DFT results

- Sn3As2Se3Te3 (space group C2/m): DFT (PBEsol) D(E) averaged from about 0.4 eV below to about 0.4 eV above EF 0.379 states/eV per atom
- intermetallic MnCu3Zn4 (space group P4/mmm), (100) in-plane biaxial strain of -1.5%: DFT (PBEsol) cell length c 13.45 angstrom, density ρ 8.586 g cm⁻³, average nearest-neighbor distance 2.540 angstrom, minimum first-shell distance around Zn 2.534 angstrom, distance from zinc to the furthest atom in its first coordination sphere 2.744 angstrom, (100) out-of-plane strain 1.671 %
- chalcopyrite AgInSe2: GW (G0W0@HSE06) strong optical absorption onset E_onset at 10 μm⁻¹ 2.304 eV, power reflection coefficient at 589 nm 24.02 %, n(589 nm) 2.867, optical extinction coefficient at a wavelength of 589 nm 0.374, n(193 nm) 2.268, optical extinction coefficient at a wavelength of 193 nm 1.466 [experiment: refractive index 2.62 (chalcopyrite, at 10600 nm)]
- LiLa2RuO6 (space group P21/c), +2% uniaxial strain along [100]: AM05 maximum spin magnetic moment on a single atom 1.816 μ_B [experiment: unstrained LiLa2RuO6 (P21/c): ordered moment 2.2 μB (for Ru, give or take 0.2, by neutron diffraction)]
- B2 CuSc: WC calculated bandgap 0.00 eV [experiment: band gap 0 eV (CsCl type, a metal, no gap)]
- potassium rhenium fluoride (KReF6) (space group Fm-3m): SCAN+rVV10 (remark: doubtful: the average over energy may be far from the value at the Fermi level itself, and can even change the other way) D(E) averaged from about 0.2 eV below to about 0.2 eV above EF 1.015 states/eV per atom
- Ge6Si5C3 (space group Cm), external pressure of 8 GPa: HSE06 hybrid DFT (remark: doubtful) calculated direct band gap 0.222 eV
- calcium cadmium copper oxide (CaCdCu4O6) (space group P21/m): r2SCAN meta-GGA (remark: doubtful: the k-mesh, or the interpolation on it, may be too coarse) bulk modulus B 82 GPa